formula, space group, system, experiment, theory, remark, result
tetragonal Sc3ZnAl2, "P4/mmm, tetragonal", (110)-plane biaxial strain: -3%, -, HSEsol, without LO-TO splitting, maximum zone-center phonon frequency (no LO-TO splitting) 332 cm⁻¹
orthorhombic PbCd2Te3, "Pmn21, orthorhombic", -, -, HSE12s, -, theoretical bandgap 1.77 eV
orthorhombic scandium oxyorthosilicate, "Cmc21, orthorhombic", -, -, rigid-ion Morse (force field), -, lowest zone-centre optic mode frequency (negative when imaginary) 128.3 cm⁻¹
Cs3TaO2S2, Imm2, at 2 GPa, -, r2SCAN, -, average volume per atom 30.7 Å³/atom
monoclinic TaTiMo2, "C2/m, monoclinic", -, -, SevenNet-0 (machine-learned potential), -, lowest zone-centre optic mode frequency (negative when imaginary) 78.17 cm⁻¹
Ti2AlSiGe, Imm2, -, -, r2SCAN, -, theoretical bandgap 0.00 eV
cubic ordered Ba0.5Sr0.5NbO3, "Fm-3m, cubic", -, -, MACE-MPA-0 (machine-learned potential), -, heat of formation -2.91 eV per atom
tetragonal LaPdZnGe2, "I-4m2, tetragonal", (110)-plane biaxial strain: -2%, -, PET-MAD-S 1.6 (machine-learned potential), -, average volume per atom 18.8 Å³/atom
rhombohedral niobium monoxide, "R-3m, rhombohedral", -, "NbO (Pm-3m): band gap = 0 eV (a metal, no gap)", LDA+SOC, -, theoretical bandgap 0.00 eV
cubic CsRbSiH6, "F-43m, cubic", -, -, HISS+SOC, -, theoretical bandgap 3.74 eV
half-Heusler MgCuSb, -, -, -, HSE12+SOC, -, theoretical bandgap 0.00 eV
Y4NS3, I4/mmm, -, -, r2SCAN, -, average volume per atom 19.7 Å³/atom
Ga2AlSb3, I-4m2, -, -, r2SCAN, -, theoretical lowest direct band-gap energy E_dir 0.760 eV
tetragonal xenon dibromide, "I4/mmm, tetragonal", -, -, LDA, doubtful, electron band mass 0.36 m0
AgAlGeO4, I-4, -, -, PET-OMAD-S (machine-learned potential), -, "lowest zone-centre optic mode frequency (negative when imaginary) 66.24 cm⁻¹; isotropic average of the lattice thermal conductivity tensor at 300 K 2.066 W/(m·K); κL (⊥ c, 300 K) 2.146 W/(m·K); c-axis κ_lat at 300 K 1.907 W/(m·K); mean κ_lat of the monoisotopic crystal at T = 300 K 2.072 W/(m·K)"
hexagonal HfLiZn, "P-6m2, hexagonal", -, -, r2SCAN, -, "density of states N(E) averaged over approximately EF ± 0.2 eV 0.552 states/eV per atom; mean magnitude of the group velocity on the Fermi surface 3.884 10⁵ m/s; direction-averaged ωp 4.459 eV; Drude ħω_p (ab-plane component) 2.678 eV; ħω_p,c 6.731 eV; ρ × λ (directional average) 12.48 10⁻¹⁶ Ω m²"